Simulation summary

HSE06 hybrid DFT run on tetragonal Ba3PdO4 (I4/mmm) finished: volume = 18.0 Å³ per atom
mBEEF run on zinc-blende BAs, uniaxial [110] strain of +1.6% finished: volume = 13.8 Å³ per atom; vs expt.: unstrained BAs (F-43m): volume 13.63 Å³/atom (diffraction)
r2SCAN meta-GGA run on Al2Tl2SSe3 (P3m1) finished: volume = 23.1 Å³ per atom
SCAN run on hexagonal ordered Sn0.5Ge0.5 (P63mc), uniaxial [0001] strain of +0.5% finished: near-Fermi-level density of states (DOS, window half-width ≈ 0.2 eV) = 0.030 states/eV per atom, energy difference ΔE with respect to the unstrained lattice = 0.240 meV/atom, longitudinal stress in uniaxial tension (+) or compression (−) = 0.573 GPa
r2SCAN meta-GGA run on monoclinic ordered In0.75Al0.25N (Pm) finished: minimum optical phonon frequency ω_min at the Γ point (imaginary modes negative) = 89.71 cm⁻¹
DFT-LDA run on tetragonal RbKLi2Se2 (P4mm), (110) plane strained biaxially by -1.5% finished: volume = 22.9 Å³ per atom
DFT (PBEsol) run on orthorhombic Cu2Ti4SbP5 (Fmm2) finished: near-Fermi-level density of states (DOS, window half-width ≈ 0.4 eV) = 0.597 states/eV per atom, largest normal-mode wavenumber at the simulation cell's Brillouin-zone center = 355.4 cm⁻¹
r2SCAN meta-GGA run on Ba3BeN2O (P4/mmm) finished: volume = 20.7 Å³ per atom
HSE06 hybrid DFT run on B2 FeSi, (111) plane strained biaxially by -2% finished: volume = 9.8 Å³ per atom
PBEsol+D3(BJ) run on chalcopyrite ZnGeAs2 finished: largest normal-mode wavenumber at the simulation cell's Brillouin-zone center = 278.9 cm⁻¹
PET-OMat-S (machine-learned potential) run on PdNiO2 (R-3m) (remark: without LO-TO splitting) finished: top zone-centre optical mode = 625 cm⁻¹
DFT (PBEsol) run on monoclinic SrGa2O4 (P21) finished: minimum optical phonon frequency ω_min at the Γ point (imaginary modes negative) = 64.49 cm⁻¹, average high-frequency dielectric constant = 3.451, static refractive index n(0) averaged over directions = 1.858